Cu2TeBr6 in R-3, no. 148 | HSE06+D3 | calculated smallest valence-to-conduction band gap at the same k-point 2.590 eV | m_h* (harmonic average over directions) 1.897 mₑ
titanium cobalt phosphide (TiCoP) in Pnma, no. 62, (001) facet, 13.5-Å-thick slab | r2SCAN+rVV10 | surface energy γ 3.1 J m⁻²
calcium palladium phosphide (CaPdP) in Pmc21, no. 26 | r2SCAN | cell volume per atom 20 Å3/atom
palladium gallium arsenide (Pd7GaAs2) in I4/mmm, no. 139, (100) facet, 5.9-Å-thick slab | HSE06 | work function Φ 4.6 eV
V-Al-Sn compound V6AlSn in Pm-3, no. 200, Ga_Al center, 1-in-4 replacement | SOGGA | DOS within ~0.4 eV of E_F 1.401 states/eV per atom | spin polarisation near the Fermi level -7.64 % | net μ_spin per cell 5.719 Bohr magnetons | largest local magnetic moment (spin contribution) 0.206 Bohr magnetons
lanthanum iridium arsenide (LaIrAs2) in R-3m, no. 166, (11-20) facet, 6.1-Å-thick slab | r2SCAN | work function Φ 3.6 eV
α-PbO2-type germanium dioxide, Co_Ge center, 1-in-8 replacement | r2SCAN | net μ_spin per cell 5 Bohr magnetons | largest local magnetic moment (spin contribution) 3.212 Bohr magnetons
Ni-Cu-Ag compound Ni8CuAg5 in Amm2, no. 38 | PBEsol+DMFT | long-time d-shell moment in the paramagnet (maximum over sites) 0.378 Bohr magnetons | largest instantaneous d-shell moment m_inst 1.023 Bohr magnetons | mass enhancement factor 2.546
LuWO4Cl in P-1, no. 2, V_Cl^× center, supercell of 42 atoms | HSE06 | calculated largest spacing between adjacent energy levels near the Fermi level 4.369 eV | calculated gap between the highest occupied and lowest unoccupied levels 0.064 eV | net μ_spin per cell 1 Bohr magnetons | largest local magnetic moment (spin contribution) 0.204 Bohr magnetons
chromium silicon telluride in R-3, no. 148 | rSCAN | magnetic moment per atom 0.6 μB per atom; vs experiment: saturation moment per atom = 0.572 μB (single crystal, 2 K, SQUID magnetometry)
Y3ScC2Se2 in P3m1, no. 156, (11-20) facet, 7.3-Å-thick slab | r2SCAN | ionization potential (IP) 3.7 eV
Ti2Mo2S5Te3 in P3m1, no. 156, V_S^× center (site 3 of 5), 36-atom simulation cell, with respect to the elemental phases | r2SCAN+SOC (remark: doubtful: it includes the strain energy of another functional's geometry) | ΔE_f 1.0 eV
BaRu2Ge2 in Fddd, (010) surface, 7.9 Å film | r2SCAN | DOS within ~0.2 eV of E_F 0.682 states/eV per atom
NpPd5Al2 in I4/mmm | r2SCAN (remark: not the ground state) | DOS within ~0.4 eV of E_F 0.582 states/eV per atom | spin polarisation near the Fermi level 58.62 % | largest local magnetic moment (spin contribution) 3.609 Bohr magnetons
CaAgBi in P63mc, (10-10) surface, 4.2 Å film | HSE06 | calculated smallest valence-to-conduction band gap at the same k-point 0.906 eV
Ba-Ag-Zn compound BaAg5Zn2 in Immm, no. 71, (010) facet, 7.6-Å-thick slab | r2SCAN | average distance from each atom to its closest neighbor 2.696 angstrom | slab thickness between the outermost nuclei 6.101 angstrom | shortest nearest-neighbor distance 2.583 angstrom